Calculations on orthorhombic Cd₂SnO₄ (dicadmium stannate) (#55) with r2SCAN+rVV10 yield a rigidity modulus of 54 GPa and an E of 146 GPa.

With DFT-r2SCAN, we obtain for the (0001) surface of Li6Cu7 (R-3m) (remark: on (0001), with the saddle 0.64 eV below the gas) an energy barrier for dissociating gaseous H₂O on the surface (r²SCAN) of 0.00 eV.

With DFT-r2SCAN, we obtain for orthorhombic La₃Cu₄ (#71) a rigidity modulus of 14 GPa and an E of 38 GPa.

Calculations on the (210) surface of cubic GeTe (Fm-3m) with r2SCAN+rVV10 (remark: perhaps lowered by a distortion) yield a surface energy per unit area of 0.41 J/m2.

With DFT-HSE06, we obtain for trigonal Na₈Tl₇Ni₈GaF₄₈ (#149) a volume of 14.1 Å³ per atom.

Calculations on Tl2PbBe2F8 (R-3m) with r2SCAN+rVV10 yield an effective mass of electrons of 1.13 mₑ.

With HSE06 without dispersion (on r2SCAN+rVV10's structures), we obtain for tetragonal Ta₅Se₂ (#139) (scheme: MBD-FI, parts: layers) a HSE06 interlayer binding energy without van der Waals correction of 2.4 meV/Å².

Calculations on triclinic Ca₁₆Mg₇MoBi₁₆ (#1) with r2SCAN+rVV10 yield a maximum on-site magnetic moment of 2.66 μ_B, a spontaneous magnetization of 0.00 T and an energy gain of the FM state over the most stable alternative spin configuration of -2 meV per magnetic atom.

With r2SCANh, we obtain for monoclinic Lu₆ZnIn₅O₁₈ (#8) a calculated band gap E_g of 0.83 eV.

Calculations on the (111̄) facet of monoclinic Hf₂WO₆ (#12) with r2SCAN+U+rVV10 yield a surface energy per unit area of 1.38 J/m2.

With DFT-r2SCAN, we obtain for zinc-blende cadmium(II) telluride (#216) a volume of 35.2 Å³ per atom. Measurements on it find a volume of 34.01 Å³/atom (diffraction).

With r2SCAN+rVV10, we obtain for olivine-type NaGdGeO₄ (remark: the magnetic order is undecided) a maximum on-site magnetic moment of 6.84 μ_B, a spontaneous magnetization of 0.00 T and an energy gain of the FM state over the most stable alternative spin configuration of 0.0 meV per magnetic atom. Experiment gives NaGdGeO4 (Pnma) a saturation moment per atom of 1.01 μB (polycrystal, in a saturating field, 0.4 K, saturation magnetisation in fields up to 7 T).

With PBE0, we obtain for rhombohedral Ca₂Hf₇O₁₆ (#148) a DFT-PBE0 energy gap E_g of 6.72 eV.

With r2SCAN+rVV10, we obtain for the (001) surface of PdH6C4O4 (P21/m) an IP of 3.61 eV.

With G₀W₀@r2SCAN (with r2SCAN's spin-orbit coupling added), we obtain for monoclinic Li₂HfSe₃ (#12) a calculated direct bandgap E_g,dir (G0W0 with SOC) of 2.49 eV and a calculated E_g,dir − E_g (G0W0+SOC) of 0.20 eV.

With DFT-r2SCAN, we obtain for monoclinic Cu₆Zn₃Ga (#11) a volumetric mass density of 8.70 g/cm³, a formation energy with respect to competing phases of 17 meV atom⁻¹, a cohesive energy of 3.15 eV per atom and an electronic density of states at the Fermi level N(E_F) of 0.26 per eV per atom.

With DFT-r2SCAN, we obtain for monoclinic CsRuS₂ (#15) a calculated band gap E_g of 0.35 eV.

Calculations on the (20-3) surface of Zr4Zn2S (C2/m) with DFT-r2SCAN yield a vacuum work function of 3.77 eV.

Calculations on the (211) facet of tetragonal Zr₂TcSi₂ (#127) with DFT-r2SCAN yield a surface energy per unit area of 2.04 J/m2.

Calculations on triclinic FeSn₃Ge₈Te₁₂ (#1) with r2SCAN+rVV10 yield a maximum on-site magnetic moment of 3.37 μ_B, a spontaneous magnetization of 0.00 T and an energy gain of the FM state over the most stable alternative spin configuration of -3 meV per magnetic atom.

Calculations on Hf3Pd3Al2 (Cmcm) with DFT-r2SCAN yield a Wulff-shape surface energy Σγ_hkl A_hkl/ΣA_hkl of 1.678 J/m2, an area fraction of the dominant facet family in the Wulff shape of 23 %, a Wulff shape flatness of 1.03, a Wulff shape elongation of 1.06, a sphericity of the Wulff shape of 0.96 and an energy of formation of a 5 nm nanocrystal of -0.403 eV per atom.

Calculations on the (201) surface of CdAu2SiSe2S2 (C2) with HSE06, as a correction to r2SCAN+rVV10 (remark: from the mean of two faces 0.4 eV apart) yield an ionisation energy calculated with HSE06 of 6.62 eV and an EA (HSE06) of 3.92 eV.

Calculations on monoclinic LiCa₇V₈O₁₆ (#12) with DFT-r2SCAN yield a volume of 11.2 Å³ per atom.

With DFT-r2SCAN, we obtain for the (221) surface of TiVMo2 (Fm-3m) a vacuum work function of 4.10 eV.

Calculations on monoclinic Sc₂Ni₆Si (#12) with DFT-r2SCAN yield a lowest antisite pair formation energy of 0.39 eV.

With the study of adsorption in BEEF-vdW (on RPBE's structures), we obtain for the (001) surface of AgCuSnTe3 (P21/m) a BEEF-vdW ensemble spread of the H* binding energy of 0.22 eV.

With r2SCAN+rVV10, we obtain for cubic AgIn₁₅As₁₆ (#217) a volumetric mass density of 5.63 g/cm³, a formation energy with respect to competing phases of 48 meV atom⁻¹, a cohesive energy of 3.16 eV per atom and an electronic density of states at the Fermi level N(E_F) of 0.18 per eV per atom.

With DFT-r2SCAN, we obtain for stannite copper cadmium germanium selenide a volume of 23.1 Å³ per atom.

With DFT-r2SCAN, we obtain for the (010) surface of HfZnAl (Imma) a surface energy per unit area of 1.88 J/m2.

Calculations on FeCrTeO6 (P-421m) with r2SCAN+U yield a magnetic moment per atom of 0.00 μB/atom.

With DFT-r2SCAN, we obtain for BaMn3O6 (C2/m) a B_0 of 140 GPa.

With DFT-r2SCAN, we obtain for ReAl6 (Cmcm) a volume of 16.0 Å³ per atom.